compound & space group & case & observed & method & remark & result \\
\hline
B1 zirconium nitride & - & - & shear modulus 159 GPa (NaCl type), Young's modulus 510 GPa (fcc), C11 471 GPa (295 K, neutron scattering), C12 88 GPa (295 K, neutron scattering) & r²SCAN & - & density of states within about 0.2 eV of the Fermi level 0.323 states/eV per atom; mean Fermi velocity 10.50 10⁵ m/s; shear modulus (Hill average) 156.5 GPa; Young's modulus (Hill average) 392.0 GPa; elastic constant C11 557.8 GPa; elastic constant C12 117.0 GPa \\
Al3PAsSb & P3m1 & - & - & DFT-LDA & - & energy of formation -0.37 eV per atom \\
SiGe₅N₈ & Pm, No. 6 & under uniaxial strain of +1.5% in the [001] direction & - & GGA-PBEsol & doubtful & hole mass (harmonic mean over directions) 4.767 m_e \\
HfSnSi2O8 & I-4m2 & +1% biaxial strain in the (110) plane & - & GGA-PBEsol & - & strain normal to the (110) plane -1.186 % \\
α-cristobalite GeO2 & P41212 & +0.5% uniaxial strain along [110] & unstrained GeO2 (P42/mnm): static permittivity 14.5 (single crystal, in the basal plane, infrared reflectance) & GGA-PBEsol & - & static permittivity 5.7 \\
Ba3C & P63/mcm & -1% biaxial strain in the (0001) plane & - & GGA-PBE & - & volume 47.3 Å³ per atom \\
WMoS2Se2 & P-6m2 & +0.5% uniaxial strain along [1-100] & - & PET-OMat-S+D3(BJ) (machine-learned potential) & - & volume 18.7 Å³ per atom \\
NiCu & C2/m & -1.2% uniaxial strain along [010] & - & CHGNet 0.3.0 (machine-learned potential) & - & volume 11.2 Å³ per atom \\
MnFeBr₄ & - & ultrathin sheet & - & GGA-PBE & - & work function 5.26 eV \\
Sc₂TaVO₈ & I-4, No. 82 & (001)-plane biaxial strain: -3% & - & r2SCAN+D3(BJ) & - & energy relative to the unstrained cell 27.33 meV/atom; mean in-plane stress, positive in tension -14.33 GPa \\
Li2TaNbO6 & R3 & +1.5% biaxial strain in the (10-10) plane & - & RPBE & doubtful & hole mass (harmonic mean over directions) 2.019 m_e \\
Cd₂HfPbO₆ & I4/m, No. 87 & - & - & GGA-PBE & - & energy of formation -1.60 eV per atom \\
MgZnO2 & P3m1 & +2% biaxial strain in the (10-10) plane & - & GGA-PBE & - & energy relative to the unstrained cell 5.170 meV/atom; mean in-plane stress, positive in tension 3.494 GPa \\
Zn2GeSiN4 & Pc & +1.2% uniaxial strain along [001] & - & GGA-PBEsol & - & longest distance from Si to its first shell of neighbours 1.776 Å; mean transverse strain -0.293 % \\
HfSSe & P3m1, No. 156 & under uniaxial strain of -0.75% in the [1-100] direction & - & DFT-LDA & - & volume 21.8 Å³ per atom \\
4H-silicon carbide & - & - & longitudinal speed of sound 13.5 km/s (4H), Debye temperature 1300 K (4H, 300 K); SiC (phase not stated): transverse speed of sound 7.49 km/s & GGA-PBE & - & longitudinal speed of sound in a polycrystal 12.06 km/s; transverse speed of sound in a polycrystal 7.659 km/s; elastic Debye temperature 1145 K \\
cubic perovskite SrNbO3 & Pm-3m & -1% uniaxial strain along [110] & - & GGA-PBE & - & density 5.680 g/cm³; mean distance to the nearest neighbour 2.191 Å; shortest distance from O to its first shell of neighbours 2.026 Å; longest distance from O to its first shell of neighbours 2.034 Å; mean transverse strain 0.335 % \\
Zr₄Al₃C₆ & P6₃/mmc, No. 194 & sheared by +2.4% between the [0001] and [11-20] axes & - & GGA-PBEsol & - & density of states within about 0.4 eV of the Fermi level 0.097 states/eV per atom; energy relative to the unstrained cell 3.874 meV/atom; shear stress 4.268 GPa \\
Pt₃Cd₃In₂ & Pmm2, No. 25 & under uniaxial strain of -1.5% in the [010] direction & - & GGA-PBE & - & volume 18.9 Å³ per atom \\
InGaS₂ & P-6m2, No. 187 & - & - & DFT-LDA & doubtful: it includes the strain energy of another functional's geometry & energy of formation -0.64 eV per atom \\
In₃AlN₄ & Cm, No. 8 & - & - & PET-OMAD-S (machine-learned potential) & - & volume 14.1 Å³ per atom \\
CoPd3Bi4 & Cmc21 & - & - & GGA-PBE & - & net moment 0.00 μB per atom \\
MgCdSe₂ & R3m, No. 160 & - & - & RPBE & - & lowest optical phonon at the zone centre (negative if imaginary) 51.18 cm⁻¹ \\
PbHgTe2 & R-3m & - & - & vdW-DF-cx & - & bulk modulus 50 GPa \\